SevenNet-l3i5 (machine-learned potential) gives LiAuB2C2 (P-3m1, #164) a G_VRH of 49.07 GPa, a modulus of elasticity (Hill average) of 128.5 GPa, a C11 of 481.2 GPa, a C12 of 198.3 GPa, a C13 of -8.77 GPa and a C33 of 89.72 GPa.
r2SCAN meta-GGA gives CaGe (Cmcm) (remark: doubtful: it includes the strain energy of another functional's geometry) a formation energy from the elements of -0.74 eV per atom.
MACE-MPA-0 (machine-learned potential) predicts that B2 CoFe (Pm-3m, #221) has a bulk elastic modulus of 212 GPa. Measurements on it find a bulk modulus of 188 GPa (300 K).
DFT (PBE) predicts that LaMgBiSb (P4/nmm) has a density of states within about 0.2 eV of the Fermi energy of 0.521 states/eV per atom.
DFT (PBEsol) predicts that Ru4GeSi (P-6m2, #187) (in the Ni4GeSi lattice) has an average distance from each atom to its closest neighbor of 2.329 angstrom and a mean first-shell distance at the Ru site of 2.529 angstrom.
DFT (PBE) gives CdMgZn2Se4 (P-42m, #111) (+0.8% isotropic strain within the (110) plane) (remark: doubtful) a static εr of 10.2.
DFT (PBEsol) predicts that BaAuTeF (P4/nmm, #129) (remark: doubtful) has an average high-frequency dielectric constant of 8.992 and an isotropically averaged refractive index n(λ → ∞) of 2.999.
DFT (PBEsol) gives MgCd2HgS4 (Cm, #8) (in the MgCd2HgSe4 lattice) a calculated VBM–CBM gap of 0.73 eV.
DFT (PBEsol) predicts that TaNbC2 (P-3m1, #164) has a formation energy from the elements of -0.27 eV per atom.
HSEsol gives CsScMo2O8 (P-3m1, #164) ([1-100] axis strained uniaxially by +1%) a calculated lowest direct band-gap energy E_dir of 5.069 eV.
DFT (PBE) predicts that BeZn3Te4 (Cm, #8) ([001] axis strained uniaxially by +1%) has a strain-induced change in total energy of 0.560 meV/atom and a σ_uniaxial (tensile > 0) of 0.676 GPa.
rSCAN gives Hf2Zr2NbN5 (I4/mmm, #139) a calculated VBM–CBM gap of 0.00 eV.